Calculated properties

compound	space group	method	volume [Å3/atom]	measured
aluminum	P6/mmm, no. 191	SCAN	16.9	Al (Fm-3m): volume = 16.41 Å³/atom (diffraction)
Li3In	Fm-3m, no. 225	DFT (PBE)	18.4	-